Computed values

| Formula | Space group | System | Method | Remark | Result | experiment |
|---|---|---|---|---|---|---|
| MgAg$_2$TiS$_4$ | I$\bar{4}$ | - | MACE-MPA-0 (machine-learned potential) | - | frequency of the lowest Γ-point optical mode (negative values denote imaginary frequencies) 44.88 cm⁻¹ | - |
| Ag$_2$NiAl$_3$ | P4/mmm | - | DFT (r2SCAN) | - | density 6.723 g/cm3; ⟨d$_{NN}$⟩ 2.632 Å; cell parameter a 2.938 Å; c-axis lattice parameter 10.17 Å; Ag-site bond length averaged over the 14 nearest neighbours 2.929 Å | - |
| Sc$_3$Zn$_2$Ga | P$\bar{3}$m1 | biaxially strained by +0.8% in the (0001) plane | DFT (r2SCAN) | - | electronic DOS in a window of about ±0.2 eV centered on the Fermi energy 0.684 states/eV per atom; E$_{strain}$ 1.503 meV/atom; direction-averaged in-plane stress σ$_{ip}$ (positive for tension) 1.645 GPa | - |
| MgCd$_4$S$_2$Se$_3$ | Imm2 | - | AM05 | doubtful: it includes the strain energy of another functional's geometry | ΔE$_f$ -0.71 eV per atom | - |
| indium gallium zinc oxide | R3m | uniaxial strain ∥ [1$\bar{1}$00]: +1.5% | DFT-PBEsol | doubtful | ⟨ε$_∞$⟩ 4.646; directionally averaged long-wavelength refractive index 2.156 | unstrained InGaZnO4 (phase not stated): electronic permittivity = 3.6 |
| CaLaCu$_2$As$_2$ | P$\bar{3}$m1 | - | r2SCAN+SOC | - | volume per atom 20.7 Å3/atom | - |
| InGaAlSb$_3$ | Pmm2 | - | DFT (r2SCAN) | - | density 5.140 g/cm3; ⟨d$_{NN}$⟩ 2.694 Å; cell parameter a 4.445 Å; lattice parameter b 13.35 Å; c-axis lattice parameter 6.281 Å; Sb-site bond length averaged over the 4 nearest neighbours 2.724 Å | - |
| BaSrMgAs$_2$ | Cm | - | DFT (LDA) | - | calculated band-gap energy 1.01 eV | - |
| Sr$_2$HfZr$_2$O$_8$ | C2/m | - | EV93 | - | ⟨ε$_∞$⟩ 3.700; directionally averaged long-wavelength refractive index 1.923 | - |
| TlCsI2 | R3m, no. 160 | - | hybrid DFT (HSE06) | - | calculated band-gap energy 3.76 eV | - |
| RbMgAuSe$_2$ | Cmme | at the lattice parameters of RbMgAuTe$_2$ | DFT (r2SCAN) | without LO-TO splitting | highest-frequency Γ mode without LO–TO splitting 307 cm⁻¹ | - |
| La$_2$Ir | Pnnm | - | BLYP | - | calculated band-gap energy 0.00 eV | - |
| AsTe$_2$ | C2/m | - | HISS+SOC | - | calculated band-gap energy 0.48 eV | - |
| chalcopyrite zinc germanium diphosphide | I$\bar{4}$2d | biaxially strained by -1% in the (001) plane | DFT-PBEsol | - | volume per atom 19.5 Å3/atom | unstrained ZnGeP2 (I-42d): volume = 20.05 Å³/atom (diffraction) |
| BaSrAu$_4$O$_4$ | I$\bar{4}$m2 | - | r2SCAN+D3(BJ)-ATM | - | CBM effective mass 0.19 m₀ | - |
| AgGaSSe | I2$_1$2$_1$2$_1$ | at the lattice parameters of AgInSSe | GW (G₀W₀@r2SCAN) | - | calculated direct band gap 1.466 eV | AgGaSSe (alloy, I-42d): band gap = 2.33 eV (nanostructure, UV-vis absorption edge extrapolation) |